First-principles data

According to PBE+U, Cd2CrO4 in No. 55 has a volume of 12.1 Å³ per atom. At the PW91 level, InGa2AlAs4 in No. 115 (-1.2% [100] uniaxial strain) shows a volume of 24.9 Å³ per atom. Experimentally, BaSnO3 (Pm-3m) has a volume of 13.87 Å³/atom (diffraction). According to SevenNet-0 (machine-learned potential), cubic BaSnO3 in No. 221 has a volume of 14.7 Å³ per atom. According to PBE+D3(BJ), Al2InGaSe6 in No. 146 (at 6 GPa) has a volume of 20.8 Å³ per atom. When Nb3Pt (Pm-3n) is measured, the volume is 16.96 Å³/atom (diffraction). At the PET-OMAD-S (machine-learned potential) level, A15 Nb3Pt in No. 223 shows a volume of 16.9 Å³ per atom. According to r²SCAN, Tl6Sb5Bi in No. 115 (-3% [100] uniaxial strain) has a volume of 37.7 Å³ per atom. According to PBE+D3(BJ), WMoSe4 in No. 187 (+1.2% isotropic strain within the (0001) plane) has a volume of 20.2 Å³ per atom. At the PET-OMAD-S (machine-learned potential) level, VTa2NbN4 in P3m1 (at 1.5 GPa) shows a volume of 12.1 Å³ per atom. At the MACE-MPA-0 (machine-learned potential) level, ZrSiC2 in No. 186 shows a volume of 13.3 Å³ per atom. According to optB88-vdW, In3Ga2As5 in No. 119 (-1.5% isotropic strain within the (100) plane) has a volume of 27.1 Å³ per atom. According to r²SCAN, Sn2Sb2Se5 in Cm (-1% uniaxial strain along [100]) has a volume of 28.7 Å³ per atom. According to SevenNet-l3i5 (machine-learned potential), MnCoTe2 in No. 51 (-2% isotropic strain within the (001) plane) has a volume of 17.2 Å³ per atom. According to GGA-PBEsol, Sr2BiTaO6 in No. 25 (at 2 GPa) has a volume of 16.1 Å³ per atom. In experiments on Nb (Im-3m), the volume is 17.98 Å³/atom (diffraction). According to GGA-PBE, omega-Nb in P6/mmm has a volume of 18.6 Å³ per atom. Experiment gives HgTe (F-43m) a volume of 34.01 Å³/atom (diffraction). At the GGA-PBEsol level, HgTe in P63mc shows a volume of 34.6 Å³ per atom. At the r²SCAN+D3(BJ) level, NbMoS2Se2 in No. 187 shows a volume of 19.9 Å³ per atom.